| Formula | Symmetry | System | Functional | Remark | Highest phonon wavenumber at q = 0 (without LO–TO splitting) [1/cm] | experiment |
|---|---|---|---|---|---|---|
| Zn₂Ni₃Ba | P6/mmm | - | DFT (PBEsol) | without LO-TO splitting | 271 | - |
| beta-lead dioxide | - | uniaxial strain ε = +1.5% along [100] | DFT (PBEsol) | without LO-TO splitting | 611 | unstrained PbO2 (P42/mnm): highest zone-centre phonon = 653 cm⁻¹ (Raman) |
| ZnHg3S4 | Amm2 | on the lattice of ZnHg3Se4 | DFT (PBEsol) | without LO-TO splitting | 251 | - |
| Hf₂SSe₂Te | P3m1 | under uniaxial strain of +1.5% in the [112̄0] direction, other dimensions fixed | r²SCAN+D3(BJ) | without LO-TO splitting | 291 | - |
| AgMgCsO₂ | Cmme | - | optPBE-vdW | without LO-TO splitting | 532 | - |
| GaSF | R3m | pressurized to 6 GPa | HSE06+D3 | without LO-TO splitting | 648 | - |
| LaPbO₂Br | I4mm | - | DFT (PBEsol) | without LO-TO splitting | 421 | - |
| CeTeH | P6₃/mmc | - | MACE-MPA-0 (machine-learned potential) | without LO-TO splitting | 879 | - |